Calculated properties

1. Al(HF2)F2 in C2/m: HSE06 hybrid DFT calculated band gap 10.2 eV
2. Cs3MoF6 (cesium molybdenum fluoride) in R-3m: DFT (PBE) largest atomic moment 1.69 μB, magnetisation 0.09 T, lead of parallel spins over the best other order 0.0 meV per magnetic atom
3. intermetallic LuAg2 in I4/mmm: r2SCAN meta-GGA shear modulus 38 GPa, Young's modulus 101 GPa
4. LiCuNbO4 (lithium copper niobium oxide) in C2/c: r2SCAN meta-GGA largest atomic moment 0.66 μB, magnetisation 0.00 T, lead of parallel spins over the best other order -4 meV per magnetic atom
5. BaPr3O4N in Cmc21: DFT (PBE) (remark: 4f moments left out) net magnetic moment 0.0 μB/atom
6. Li7N2Cl in C2/m: r2SCAN meta-GGA net magnetic moment 0.0 μB/atom
7. CaRh2B2 (calcium rhodium boride) in Fddd: DFT (PBE) volume 15 Å³/atom; vs experiment: volume = 14.29 Å³/atom (diffraction)
8. Mn3Nb6O11 (manganese niobium oxide) in P-3m1: r2SCAN meta-GGA largest atomic moment 4.13 μB, magnetisation 0.00 T, lead of parallel spins over the best other order -48 meV per magnetic atom